Simulation summary

an estimate of Ce³⁺'s light (PBEsol ΔSCF and a learned potential's force constants) gives strontium yttrium oxide (SrY₂O₄) (space group Pnma, no. 62) (site: Sr) an estimated ΔE_Stokes(Ce³⁺) of 0.35 eV and an estimated bandwidth of each component of the Ce³⁺ emission doublet at 300 K of 235 meV.

PBEsol predicts that a (0001) slab of La₅Ge₃ (space group P6₃/mcm, no. 193) has a surface energy σ of 0.83 J/m2.

r2SCAN predicts that a (011̄5) slab of Er₃Mn₂Co₇ (space group R3̄m, no. 166) has a work function of 3.50 eV.

r2SCAN predicts that Mg₄Ag₅In (space group R3̄m, no. 166) has a volume per atom of 18.3 Å³ per atom.